[PET-OMat-S (machine-learned potential)] TiLi2Al intermetallic (#225): polycrystalline longitudinal sound velocity = 6.504 km/s, transverse sound velocity v_t of the polycrystalline aggregate = 3.977 km/s, Debye temperature from elastic wave velocities = 531.6 K
[MACE-MPA-0 (machine-learned potential)] strontium lead titanium oxide SrPbTi2O6 (#225): polycrystalline longitudinal sound velocity = 6.829 km/s, transverse sound velocity v_t of the polycrystalline aggregate = 3.858 km/s, Debye temperature from elastic wave velocities = 551.6 K
[DFT (PBEsol)] Ga5P2As2Sb (#44): polycrystalline longitudinal sound velocity = 5.054 km/s, transverse sound velocity v_t of the polycrystalline aggregate = 2.933 km/s, Debye temperature from elastic wave velocities = 342.4 K
[MACE-MPA-0 (machine-learned potential)] Sc3BTl (#221): polycrystalline longitudinal sound velocity = 4.538 km/s, transverse sound velocity v_t of the polycrystalline aggregate = 2.727 km/s, Debye temperature from elastic wave velocities = 329.0 K
[GFN1-xTB (tight binding)] B3P2N (#36): polycrystalline longitudinal sound velocity = 11.78 km/s, transverse sound velocity v_t of the polycrystalline aggregate = 7.347 km/s, Debye temperature from elastic wave velocities = 1124 K
[SevenNet-l3i5 (machine-learned potential)] spinel MnNi2O4 (remark: not the ground state): polycrystalline longitudinal sound velocity = 6.211 km/s, transverse sound velocity v_t of the polycrystalline aggregate = 2.839 km/s, Debye temperature from elastic wave velocities = 436.2 K
[r2SCAN+rVV10] 4H-Ge: polycrystalline longitudinal sound velocity = 5.179 km/s, transverse sound velocity v_t of the polycrystalline aggregate = 3.193 km/s, Debye temperature from elastic wave velocities = 370.9 K; vs observed: Ge (Fd-3m): longitudinal speed of sound 5400 m/s; Ge (cubic, Fd-3m): transverse speed of sound 3.207 km/s (0 K); Ge (diamond, Fd-3m): Debye temperature 378 K (0 K)
[MACE-MPA-0 (machine-learned potential)] gallium phosphide GaP, on the lattice of GaAs: polycrystalline longitudinal sound velocity = 5.062 km/s, transverse sound velocity v_t of the polycrystalline aggregate = 3.200 km/s, Debye temperature from elastic wave velocities = 365.3 K; vs observed: unstrained GaP (F-43m): longitudinal speed of sound 6.32 km/s (298 K), transverse speed of sound 3.75 km/s; unstrained GaP (zincblende, F-43m): Debye temperature 450 K (0 K)
[PET-OMat-S (machine-learned potential)] FeSi-type RuSi (P213): polycrystalline longitudinal sound velocity = 6.165 km/s, transverse sound velocity v_t of the polycrystalline aggregate = 3.277 km/s, Debye temperature from elastic wave velocities = 460.6 K
[PET-OMat-S (machine-learned potential)] HfTa3C4 (Pm-3m): polycrystalline longitudinal sound velocity = 6.216 km/s, transverse sound velocity v_t of the polycrystalline aggregate = 3.649 km/s, Debye temperature from elastic wave velocities = 533.5 K
[MACE-MPA-0 (machine-learned potential)] LaGa3 intermetallic (#221): polycrystalline longitudinal sound velocity = 4.093 km/s, transverse sound velocity v_t of the polycrystalline aggregate = 2.462 km/s, Debye temperature from elastic wave velocities = 287.9 K
[DFT (PBEsol)] Si-II: polycrystalline longitudinal sound velocity = 7.702 km/s, transverse sound velocity v_t of the polycrystalline aggregate = 4.059 km/s, Debye temperature from elastic wave velocities = 547.6 K; vs observed: Si (Fd-3m): longitudinal speed of sound 8.4 km/s (298 K), transverse speed of sound 5.4 km/s, Debye temperature 640 K
[MACE-MPA-0 (machine-learned potential)] cubic perovskite PbSnO3 (#221): polycrystalline longitudinal sound velocity = 5.307 km/s, transverse sound velocity v_t of the polycrystalline aggregate = 2.931 km/s, Debye temperature from elastic wave velocities = 403.6 K
[MACE-MPA-0 (machine-learned potential)] rock-salt YS (#225): polycrystalline longitudinal sound velocity = 5.702 km/s, transverse sound velocity v_t of the polycrystalline aggregate = 3.184 km/s, Debye temperature from elastic wave velocities = 380.9 K; vs observed: longitudinal speed of sound 5794 m/s (NaCl type, polycrystal), transverse speed of sound 3.18 km/s (from the elastic constants, on a single crystal), Debye temperature 387 K (NaCl structure, from elastic constants)
[MACE-MPA-0 (machine-learned potential)] zinc-blende CdSe (#216): polycrystalline longitudinal sound velocity = 3.250 km/s, transverse sound velocity v_t of the polycrystalline aggregate = 1.543 km/s, Debye temperature from elastic wave velocities = 165.8 K; vs observed: CdSe (P63mc): longitudinal speed of sound 3.68 km/s (polycrystal, 295 K, ultrasonic pulse-echo), Debye temperature 180 K; CdSe (hexagonal, class 6mm, P63mc): transverse speed of sound 1540 m/s (piezoelectrically stiffened shear mode v4D)
[MACE-MPA-0 (machine-learned potential)] Fe (Fm-3m): polycrystalline longitudinal sound velocity = 4.277 km/s, transverse sound velocity v_t of the polycrystalline aggregate = 2.899 km/s, Debye temperature from elastic wave velocities = 432.7 K; vs observed: Fe (Im-3m): longitudinal speed of sound 5950 m/s (polycrystal, electrolytic), transverse speed of sound 3240 m/s (298 K, Armco iron), Debye temperature 470 K (compiled low-temperature limit)
[PET-OMat-S (machine-learned potential)] NbMo (Pm-3m), on the lattice of WMo: polycrystalline longitudinal sound velocity = 6.137 km/s, transverse sound velocity v_t of the polycrystalline aggregate = 2.738 km/s, Debye temperature from elastic wave velocities = 365.2 K; vs observed: unstrained Nb0.5Mo0.5 (alloy, bcc, Im-3m): Debye temperature 380 K (calorimetric)
[DFT (PBE)] zinc-blende GaSb (F-43m), on the lattice of AlSb: polycrystalline longitudinal sound velocity = 3.959 km/s, transverse sound velocity v_t of the polycrystalline aggregate = 2.317 km/s, Debye temperature from elastic wave velocities = 245.9 K; vs observed: unstrained GaSb (F-43m): longitudinal speed of sound 4.26 km/s (298 K), transverse speed of sound 2.52 km/s, Debye temperature 265 K (bulk value)
[PET-OMat-S (machine-learned potential)] L12-ordered Fe3Pt: polycrystalline longitudinal sound velocity = 4.002 km/s, transverse sound velocity v_t of the polycrystalline aggregate = 1.825 km/s, Debye temperature from elastic wave velocities = 260.1 K
[rigid-ion Morse (force field)] scandium zinc oxide Sc2ZnO4 (#227): polycrystalline longitudinal sound velocity = 7.821 km/s, transverse sound velocity v_t of the polycrystalline aggregate = 4.154 km/s, Debye temperature from elastic wave velocities = 606.3 K
[SevenNet-l3i5 (machine-learned potential)] cubic PbTiO3: polycrystalline longitudinal sound velocity = 5.954 km/s, transverse sound velocity v_t of the polycrystalline aggregate = 3.283 km/s, Debye temperature from elastic wave velocities = 469.0 K; vs observed: PbTiO3 (P4mm): Debye temperature 337 K (polycrystal, calorimetric, specific heat)
[rev-vdW-DF2] Cu (Fm-3m) (remark: doubtful): polycrystalline longitudinal sound velocity = 5.067 km/s, transverse sound velocity v_t of the polycrystalline aggregate = 2.471 km/s, Debye temperature from elastic wave velocities = 365.9 K; vs observed: longitudinal speed of sound 5.01 km/s (approximate), transverse speed of sound 2.27 km/s (approximate), Debye temperature 310 K (fcc, X-ray diffraction)
[MACE-MPA-0 (machine-learned potential)] LiPbBi intermetallic (#216): polycrystalline longitudinal sound velocity = 2.117 km/s, transverse sound velocity v_t of the polycrystalline aggregate = 0.511 km/s, Debye temperature from elastic wave velocities = 53.61 K
[DFT (PBEsol)] PbSe (Fm-3m), at 4 GPa: polycrystalline longitudinal sound velocity = 3.603 km/s, transverse sound velocity v_t of the polycrystalline aggregate = 1.946 km/s, Debye temperature from elastic wave velocities = 216.5 K; vs observed: PbSe (Fm-3m) at ambient pressure: Debye temperature 138 K (200 K, calorimetric); PbSe (NaCl type, Fm-3m) at ambient pressure: longitudinal speed of sound 3220 m/s, transverse speed of sound 1760 m/s
[DFT (PBEsol)] copper scandium gallium oxide Cu2ScGaO4 (#164) (remark: doubtful): polycrystalline longitudinal sound velocity = 6.399 km/s
[SevenNet-0 (machine-learned potential)] ScInO3 (Pm-3m): polycrystalline longitudinal sound velocity = 5.542 km/s, transverse sound velocity v_t of the polycrystalline aggregate = 2.163 km/s, Debye temperature from elastic wave velocities = 306.1 K
[PET-OMat-S (machine-learned potential)] L12 NbZn3: polycrystalline longitudinal sound velocity = 5.269 km/s, transverse sound velocity v_t of the polycrystalline aggregate = 2.990 km/s, Debye temperature from elastic wave velocities = 398.6 K
[PET-OMat-S (machine-learned potential)] Cu3Au-type Ni3Pt: polycrystalline longitudinal sound velocity = 5.057 km/s, transverse sound velocity v_t of the polycrystalline aggregate = 2.645 km/s, Debye temperature from elastic wave velocities = 383.6 K
[PET-OMat-S (machine-learned potential)] molybdenum telluride MoTe2 (#205): polycrystalline longitudinal sound velocity = 3.800 km/s, transverse sound velocity v_t of the polycrystalline aggregate = 1.890 km/s, Debye temperature from elastic wave velocities = 214.6 K
[PET-OMAD-S (machine-learned potential)] face-centered cubic Mg: polycrystalline longitudinal sound velocity = 5.928 km/s, transverse sound velocity v_t of the polycrystalline aggregate = 3.047 km/s, Debye temperature from elastic wave velocities = 359.7 K; vs observed: Mg (P63/mmc): longitudinal speed of sound 5.77 km/s (polycrystal, 295 K), Debye temperature 406 K (calorimetric, low-temperature limit, low-temperature calorimetry); Mg (phase not stated): transverse speed of sound 3.05 km/s (polycrystal, drawn and annealed)
[SevenNet-l3i5 (machine-learned potential)] barium hafnium titanium oxide Ba2HfTiO6 (#225): polycrystalline longitudinal sound velocity = 6.352 km/s, transverse sound velocity v_t of the polycrystalline aggregate = 3.662 km/s, Debye temperature from elastic wave velocities = 502.8 K
[PET-OMat-S (machine-learned potential)] Ir3RhAl4 intermetallic (#229): polycrystalline longitudinal sound velocity = 5.423 km/s, transverse sound velocity v_t of the polycrystalline aggregate = 2.894 km/s, Debye temperature from elastic wave velocities = 402.8 K